[HSE06+D3(BJ)] HfZrVS₆ in P312, freestanding sheet, 1 layer: valence band maximum below the vacuum level = 6.77 eV
[HSE06] AuBiO₂, (001) slab, about 12 Å thick (on the ordered crystal's own axes), with Sb for the outermost Bi: valence band maximum below the vacuum level = 5.78 eV
[PBEsol] ordered HgS₀.₅Se₀.₅(110) surface in I-42d, 6.4 Å film: valence band maximum below the vacuum level = 5.39 eV
[HSE06] ordered Cd₀.₅Zn₀.₅S, (110) slab, about 10 Å thick ({21-30} on the underlying hexagonal axes), with O for the outermost S: valence band maximum below the vacuum level = 6.75 eV
[PBEsol] MgHgZn2S4 in R3m, (11-20) surface, 9.8 Å film: valence band maximum below the vacuum level = 5.74 eV
[HSE06] BeHg₃S₄(100) surface in I-42m, 5.6 Å film: valence band maximum below the vacuum level = 6.76 eV
[PBEsol+U] Ag₂Cu₃F₈(110) surface in C2/m, 15.3 Å film (remark: doubtful: the cells may differ in a second way, such as a distortion that only some of them made, so their differences needn't come from the stated change): valence band maximum below the vacuum level = 6.71 eV
[LDA] CdHg2STe2 in Cmc21, (100) surface, 13.3 Å film: valence band maximum below the vacuum level = 5.41 eV
[LAK] B₂PSb(11-20) surface in R3m, 6.9 Å film: valence band maximum below the vacuum level = 5.28 eV
[r²SCAN] PdGeSe₄, freestanding sheet: valence band maximum below the vacuum level = 5.83 eV
[r2SCAN+rVV10] Tl₄ZrTe₄(110) surface in C2/m, 4.0 Å film: valence band maximum below the vacuum level = 4.41 eV
[WC] CdZn2S2Te in P3m1, (11-20) surface, 10.2 Å film: valence band maximum below the vacuum level = 5.28 eV
[r²SCAN] CaZnGe(11-20) surface in P6₃/mmc, 4.2 Å film: valence band maximum below the vacuum level = 3.28 eV
[r²SCAN] CdSeO₄(100) surface in Pmn2₁, 6.6 Å film: valence band maximum below the vacuum level = 8.20 eV
[HSEsol] CaMgBi(100) surface in I4/mmm, 4.5 Å film (remark: doubtful: this k-mesh is coarse for a metal): valence band maximum below the vacuum level = 3.70 eV
[LDA] AlPSiS in P3m1, freestanding sheet, 1 layer (remark: doubtful): valence band maximum below the vacuum level = 6.46 eV
[HISS+SOC] K2NiF4-type Sr₂RuO₄(100) surface, 3.8 Å film: valence band maximum below the vacuum level = 4.18 eV
[r2SCAN+rVV10] HfZr2S3Se3 in R3, sheet, 2 layers (remark: doubtful): valence band maximum below the vacuum level = 6.21 eV
[HISS+SOC] CdTe in Pbca, (010) surface, 13.8 Å film: valence band maximum below the vacuum level = 5.83 eV; vs lab value: CdTe (F-43m): ionisation energy = 5.9 eV (sum of gap and electron affinity)
[mBEEF] CsRbCd₂P₂(11-20) surface in P-3m1, 4.4 Å film: valence band maximum below the vacuum level = 2.32 eV
[rVV10] LiSrP(11-20) surface in P6₃/mmc, 10.9 Å film: valence band maximum below the vacuum level = 3.64 eV
[HSE06] MgMnBi₂S₄Br₂(010) surface in C2/m, 7.8 Å film (remark: not the ground state): valence band maximum below the vacuum level = 6.30 eV
[rVV10] ZrTeSe₄ in C2/m, freestanding sheet, 1 layer: valence band maximum below the vacuum level = 5.87 eV
[r2SCAN+rVV10] Cs₂Ge₃Te₅(010) surface in C2/m, 4.3 Å film: valence band maximum below the vacuum level = 4.39 eV
[PBEsol] zinc-blende InP(110) surface in F-43m, 6.2 Å film: valence band maximum below the vacuum level = 5.22 eV; vs lab value: ionisation energy = 5.69 eV ((110) face, photoelectric threshold)
[r2SCAN+rVV10] RbFeO₆I(11-20) surface in P312, 10.1 Å film (remark: doubtful: the run may have ended in a false, metastable or unconverged electronic or spin state): valence band maximum below the vacuum level = 6.10 eV
[N12-SX] ScPS4, neutral S vacancy (site 2 of 4) in a sheet, 36-atom cell (remark: doubtful): valence band maximum below the vacuum level = 6.50 eV
[HISS] Ga₂SnI₆ in R3, freestanding sheet, 2 layers: valence band maximum below the vacuum level = 6.55 eV
[PBEsol] TiCrCl₆, freestanding sheet: valence band maximum below the vacuum level = 5.16 eV
[r²SCAN] ordered Cs₀.₂Rb₀.₈F(010) surface in C2/m, 4.0 Å film: valence band maximum below the vacuum level = 5.81 eV
[TASK] Sr2HfPbO6 in P21/c, (010) surface, 5.9 Å film: valence band maximum below the vacuum level = 5.10 eV
[HSE12] Na₃GaI₄(100) surface in I4/mmm, 12.8 Å film: valence band maximum below the vacuum level = 5.51 eV